| crystal | symmetry | method | theoretical Eg [eV] | experimental value |
|---|---|---|---|---|
| TiTe | #109 | HSE06 | 0.00 | - |
| Y7PBr12 | R-3 | r2SCAN+rVV10 | 0.07 | - |
| MnCuSb | F-43m | r²SCAN | 0.00 | band gap = 0 eV (a metal, no gap) |
| CsCl-type TlBr | - | HSE06 | 2.46 | band gap = 2.8 eV |